Computed values

[PBE+rVV10L] RuHfSr2O6 (space group I4/m, no. 87): enthalpy of formation = -2.68 eV/atom
[HSE06@PBE] ordered LaGa0.5Al0.5O3 (space group I4/m, no. 87), (100) surface plane, slab thickness = 10.8 Å: theoretical lowest direct bandgap = 5.040 eV
[DFT (PBEsol)] ordered YTe0.5Se0.5 (space group R-3m, no. 166), Va_Te^0, 28-atom simulation cell, with respect to the elemental phases: defect formation energy = 3.46 eV
[PET-MAD-S 1.6+D3(BJ) (machine-learned potential)] zinc blende cadmium selenide (space group F-43m, no. 216), P_Se, 1 out of 16: substitutional energy = 1.86 eV
[DFT (PBEsol)] Cs2HfS3 (space group P21/m), (010) surface, 5.8 Å film: surface energy = 0.32 J/m²
[DFT (LDA)] thenardite (sodium sulfate), (010) surface plane, slab thickness = 7.1 Å: surface energy = 0.57 J/m²
[PBE+D3(BJ)] CuMg3Cl8 (space group P2/m, no. 10): V/N = 21.5 Å3/atom
[DFT (PBE)] ordered Al0.5Ga0.5P (space group Cm, no. 8) (remark: doubtful: it includes the strain energy of another functional's geometry): enthalpy of formation = -0.36 eV/atom
[DFT (PBE)] Ti2ZrPb3O9 (space group P4mm, no. 99), Va_Pb^0 (site 3 of 3), 30-atom simulation cell, with respect to the elemental phases (remark: doubtful: it includes the strain energy of another functional's geometry): defect formation energy = 4.71 eV
[PBE0] ordered HfGe0.5Si0.5O4 (space group I-4, no. 82), Ta_Hf (site 1 of 2), 1 out of 4: theoretical widest DOS gap near the Fermi level EF = 3.648 eV, theoretical occupied-unoccupied gap = 2.882 eV, net spin magnetic moment per cell = 1 Bohr magnetons, largest single-site spin moment (m_max) = 0.770 Bohr magnetons
[DFT (r2SCAN)] ordered Ge0.2Si0.8 (space group C2/m, no. 12): theoretical widest DOS gap near the Fermi level EF = 0.751 eV, theoretical occupied-unoccupied gap = 0.751 eV; vs observed: Ge0.2Si0.8 (alloy, amorphous): optical gap = 1.62 eV (film, hydrogenated (a-Si1-xGex:H), glow discharge)
[DFT (PBE)] beta-germanium nitride, (0001) surface plane, slab thickness = 6.2 Å: theoretical lowest direct bandgap = 1.248 eV
[DFT (LDA)] phosphorus (P), Ge_P in a sheet, 1 out of 32 (remark: doubtful: it includes the strain energy of another functional's geometry): substitutional energy = 1.27 eV
[mBJ] zhangpeishanite (BaFCl), Va_F^0, 24-atom supercell: theoretical widest DOS gap near the Fermi level EF = 4.166 eV, theoretical occupied-unoccupied gap = 2.718 eV
[DFT (PBE)] iron rhodium (FeRh), slab model of the (110) surface, approximately 11 Å thick, with Mg on the outermost Fe sites: spin polarisation in the vicinity of the Fermi level = -38.47 %, largest single-site spin moment (m_max) = 3.205 Bohr magnetons
[DFT (PBEsol)] Ge2AlSi13 (space group P1, no. 1), dopants on nearby sites: energy of the pair relative to the two isolated defects = 0.027 eV
[WC] hexagonal diamond silicon (space group P6_3/mmc, no. 194): theoretical bandgap energy = 0.32 eV; vs observed: band gap = 1.2 eV (4-layer polytype, optical transmission)
[DFT (PBEsol)] HfSi4C5 (space group I-4, no. 82), (100) surface plane, slab thickness = 14.1 Å: electron affinity χ = 4.99 eV
[MACE-MPA-0 (machine-learned potential)] ordered AlP0.6As0.4 (space group Imm2, no. 44): V/N = 21.7 Å3/atom
[DFT (r2SCAN)] CrSr3N3 (space group P6_3/m, no. 176): enthalpy of formation = -0.98 eV/atom
[hybrid DFT (HSE06)] ordered Sc0.5Ga0.5N (space group P3m1, no. 156), (11-20) surface plane, slab thickness = 6.7 Å: theoretical bandgap energy = 3.05 eV
[PBEsol+D3(BJ)] ordered SnSSe0.5Te0.5 (space group P3m1, no. 156), Al_Sn (next to 3 S and 3 Se), 1 out of 8: electronic density of states near the Fermi level (within about 0.4 eV) = 0.280 states/eV per atom
[DFT (PBE)] indium(I) iodide (InI) (space group Cmcm, no. 63), (001) surface plane, slab thickness = 9.4 Å: theoretical lowest direct bandgap = 1.822 eV
[DFT (PBE)] Cu3Pt2NiIr3 (space group P31m, no. 157): V/N = 13.7 Å3/atom